Task: estimate the r2SCAN+rVV10 result for Sc3PoI7 in P3m1.
Answer: average volume per atom 36.6 Å³ per atom

Q: What does r2SCAN give for Cs2RbIn9 in I-4m2?
A: The average volume per atom is 35.5 Å³ per atom.

Task: estimate the r2SCAN+rVV10 result for C14H14Cl2CuN2O in P21.
Answer: average volume per atom 10.2 Å³ per atom

Task: estimate the r2SCAN result for Ba7Ti(BO3)6 in R-3.
Answer: average volume per atom 14.7 Å³ per atom

Q: What does r2SCAN+rVV10 give for KLiCeS3 in P21/m?
A: The average volume per atom is 25.5 Å³ per atom.

Task: estimate the r2SCAN result for Ba2Mg3Ga in R-3m.
Answer: average volume per atom 31.1 Å³ per atom

Q: What does r2SCAN give for NaAmS2 in R-3m?
A: The average volume per atom is 23.7 Å³ per atom.

Q: What does r2SCAN give for Ba8PdAs2 in C2/m?
A: The average volume per atom is 49.0 Å³ per atom.

Q: What does r2SCAN give for Sc3MgAl in Cmcm?
A: The average volume per atom is 21.8 Å³ per atom.

Q: What does r2SCAN+U give for Nb3MoO8 in Cm?
A: The average volume per atom is 13.9 Å³ per atom.

Q: What does r2SCAN give for CoRh2Se2 in Ibam?
A: The average volume per atom is 15.0 Å³ per atom.

Q: What does r2SCAN+U give for ZnNiF4 in P-1?
A: The average volume per atom is 11.2 Å³ per atom.

Task: estimate the r2SCAN result for Sr2GaIrO6 in C2/m.
Answer: average volume per atom 11.9 Å³ per atom

Task: estimate the r2SCAN+rVV10 result for Rb2KScBr6 in P21/c.
Answer: average volume per atom 34.8 Å³ per atom

Q: What does r2SCAN+rVV10 give for Tl3AgTe2 in P21/c?
A: The average volume per atom is 30.6 Å³ per atom.
Measurements on it find a volume of 30.15 Å³/atom (diffraction).

Q: What does r2SCAN give for TiV3Mo3 in P-1?
A: The average volume per atom is 14.7 Å³ per atom.

Q: What does r2SCAN give for Sc3PtIn3Ge2 in P-62m?
A: The average volume per atom is 20.1 Å³ per atom.

Q: What does r2SCAN give for CsAc(TeO3)2 in C2/c?
A: The average volume per atom is 20.9 Å³ per atom.

Q: What does r2SCAN+rVV10 give for BiF5 in C2/c?
A: The average volume per atom is 14.2 Å³ per atom.
Experiment gives BiF5 (I4/m) a volume of 15.26 Å³/atom (diffraction).

Task: estimate the r2SCAN+rVV10 result for C7H11N3O5 in P21.
Answer: average volume per atom 8.3 Å³ per atom

Task: estimate the r2SCAN+U result for In3UI7 in P1.
Answer: average volume per atom 44.6 Å³ per atom

Q: What does r2SCAN+rVV10 give for Zr2PTe2 in R-3m?
A: The average volume per atom is 25.2 Å³ per atom.

Q: What does r2SCAN+rVV10 give for Y2FeC in Immm?
A: The average volume per atom is 21.1 Å³ per atom.

Q: What does r2SCAN give for BaMg2NiZn in P4/mmm?
A: The average volume per atom is 23.9 Å³ per atom.